ZrMoPd6 (space group Pmm2) was studied in SevenNet-l3i5 (machine-learned potential), where its heat of formation equals -0.4 eV/atom.

Within revPBE, Mn3Al (space group I4/mmm) (at the lattice parameters of Mn3Ga) is found to have a density of electronic states g(E) within roughly 0.2 eV on either side of the Fermi level of 0.797 states/eV per atom, a mean Fermi velocity ⟨vF⟩ of 2.686 10⁵ m/s, a spin polarisation near the Fermi level of -58.64 % and a largest local spin magnetic moment μ_spin of 3.227 Bohr magnetons.

Within DFT-PBEsol, Au (space group Fm-3m) (at 4 GPa) is found to have a cell volume per atom of 17 Å^3/atom. Measurements on Au (Fm-3m) at ambient pressure find a volume of 16.88 Å³/atom (293 K, diffraction).

tetragonal K2SnBr6 was studied in DFT-PBE, where its a equals 7.551 Å, its lattice parameter c equals 11.21 Å, its calculated density equals 3.514 g/cm^3 and its average nearest-neighbor distance equals 2.842 Å. Experimentally, K2SnBr6 (phase not stated) has a density of 3.783 g/cm³.

Within r²SCAN+D3(BJ), ordered AlSe0.5S0.5 (space group R3m) is found to have a heat of formation of -0.9 eV/atom.

MgZnSeTe (space group Pmm2) was studied in DFT-HSE06, where its calculated Eg equals 2.2 eV.

GaBiAl2O6 (space group Pm) was studied in DFT-r2SCAN (remark: doubtful: it includes the strain energy of another functional's geometry), where its heat of formation equals -2.3 eV/atom.

Within DFT-PBEsol, rutile TiO2 (space group P42/mnm) (-1.5% biaxial strain in the (001) plane) is found to have a wavenumber of the lowest-lying optical phonon at the Brillouin zone centre (negative if imaginary) of 92.15 cm-1.

Ga2AlAs3 (space group P3m1) was studied in r²SCAN+D3(BJ), where its cell volume per atom equals 22 Å^3/atom.

ordered Hf0.75Zr0.25Se1.25Te0.75 (space group Pm) ((001) in-plane biaxial strain of -3%) was studied in PBE+D3(BJ), where its longest Hf–X distance (X = first-shell neighbor) equals 2.872 Å and its perpendicular strain ε⊥ along the (001) normal equals 1.502 %.

Within DFT (LDA), NiAs-type MoN (space group P63/mmc) (remark: doubtful) is found to have a mean Fermi velocity ⟨vF⟩ of 3.719 10⁵ m/s.

Sc2InN3 (space group Immm) was studied in RPBE (remark: doubtful), where its hole conductivity effective mass (directional harmonic mean) equals 0.598 mₑ.

MoW2O9 (space group Cmmm) was studied in DFT-r2SCAN, where its a equals 7.383 Å, its lattice constant b equals 12.78 Å, its lattice parameter c equals 3.795 Å, its calculated density equals 5.638 g/cm^3 and its average nearest-neighbor distance equals 1.898 Å.

Within DFT (LDA), L12 Pd3Fe (space group Pm-3m) is found to have a density of electronic states g(E) within roughly 0.2 eV on either side of the Fermi level of 0.986 states/eV per atom, a mean Fermi velocity ⟨vF⟩ of 2.780 10⁵ m/s, a spin polarisation near the Fermi level of -46.92 % and a largest local spin magnetic moment μ_spin of 3.155 Bohr magnetons. Experimentally, it has an ordered moment of 2.72 μB (Cu3Au type, for Fe, ordered state).

Within RPBE, PtPd3Ge4 (space group Pm) (at the lattice parameters of PtNi3Ge4) is found to have a density of electronic states g(E) within roughly 0.2 eV on either side of the Fermi level of 0.234 states/eV per atom.

Within DFT-PBEsol, AuCoSn2 (space group P3m1) is found to have a cell volume per atom of 19 Å^3/atom.

Within PBE+rVV10L, Al4Zr3C6 (space group R-3m) (remark: doubtful: it includes the strain energy of another functional's geometry) is found to have a heat of formation of -0.5 eV/atom.

CaCl2 (space group P42/mnm) (at p = 3 GPa) was studied in SCAN, where its hole conductivity effective mass (directional harmonic mean) equals 1.908 mₑ.

Sr2HfZrO6 (space group Fm-3m) (at 5 GPa) was studied in r²SCANh, where its calculated Eg (direct) equals 5.016 eV.

Within DFT-r2SCAN, Li2GeVO4 (space group Pmn21) is found to have a magnetic moment per atom of 0.0 μB/atom.

TlGaSeTe (space group C2) (shear strain of +2.25% between the [100] and [010] directions) was studied in MACE-MPA-0 (machine-learned potential), where its strain energy equals 0.385 meV per atom and its stress in shear equals 0.171 GPa.

Within DFT-PBEsol, Co2ZrSi2 (space group I4/mmm) (+1.5% [001] uniaxial strain) is found to have an a of 3.694 Å, a lattice parameter c of 9.751 Å, a calculated density of 6.620 g/cm^3, an average nearest-neighbor distance of 2.360 Å, a distance from zirconium to the closest atom in its first coordination shell of 2.868 Å and a longest Zr–X distance (X = first-shell neighbor) of 3.059 Å.

ordered InP0.5As0.5 (space group P-4m2) ((001) in-plane biaxial strain of +2.4%) was studied in PET-MAD-S 1.6+D3(BJ) (machine-learned potential), where its wavenumber of the lowest-lying optical phonon at the Brillouin zone centre (negative if imaginary) equals 63.51 cm-1.

Within HSEsol, TiSiO4 (space group C2) (+3% [001] uniaxial strain) is found to have a calculated Eg of 5.3 eV.